Simulation summary

BaCu2S2 [P-3m1] / r2SCAN, at 300 K with vibrations / r2SCAN volume at 300 K including vibrational effects: 20.57 Å³ per atom [expt.: BaCu2S2 (Pnma): volume 19.67 Å³/atom (diffraction)]